Calculated properties

crystal & symmetry & system & experiment & method & remark & result \\
\hline
GaAlPSb & Pmm2 & - & - & TPSS & without LO-TO splitting & highest-frequency Γ mode without LO–TO splitting 386 cm^-1 \\
cubic Pb$_4$TeSe$_3$ & Pm-3m & - & - & LDA & - & G$_H$ 30.82 GPa; Hill Young's modulus E$_H$ 78.54 GPa; Γ-point frequency of the computational cell's topmost phonon branch 116.3 cm^-1; energy of mixing ΔE$_{mix}$ (reference states: PbSe and PbTe, both in space group Fm-3m) 27.42 meV per atom; Poisson's ratio ν$_H$ in the Hill approximation 0.274; longitudinal wave velocity of the polycrystalline aggregate 3.401 km/s \\
V2AlC MAX phase & P63/mmc & - & resistivity = 25 μΩ cm (211 MAX phase, 300 K), resistivity = 80 μΩ cm (polycrystal, 295 K, four-probe) & r²SCAN & - & ab-plane electron-phonon resistivity at 300 K 14.32 μΩ cm; c-axis electron-phonon resistivity at 300 K 64.27 μΩ cm; electron-phonon coupling strength λ 0.356; electron mean free path λ (300 K) 6.786 nm \\
cubic B$_4$PN$_3$ & P-43m & - & - & GFN1-xTB (tight binding) & - & empirical Vickers hardness estimate 36.34 GPa; longitudinal wave velocity of the polycrystalline aggregate 13.70 km/s; shear sound speed (polycrystalline) 8.582 km/s; Debye temperature Θ$_D$ from the average sound velocity 1445 K \\
rhombohedral ScAlN$_2$ & R-3m & sheared by +2.25% between the [0001] and [11-20] axes & - & PET-OMAD-S+D3(BJ) (machine-learned potential) & - & E(ε) − E(0) 2.177 meV per atom; tangential stress 3.275 GPa \\
rock-salt BaTe & Fm-3m & -1.5% uniaxial strain along [110] & - & rSCAN & - & theoretical band gap 1.86 eV \\
α-Zr & P63/mmc & - & volume = 23.28 Å³/atom (diffraction) & r²SCAN & - & V/N 23.5 Å³ per atom \\
orthorhombic Li$_6$BiSb & Pmmn & superlattice with a 2 + 2 repeat & - & r²SCAN & - & directionally averaged hole effective mass (harmonic mean) 0.281 m₀ \\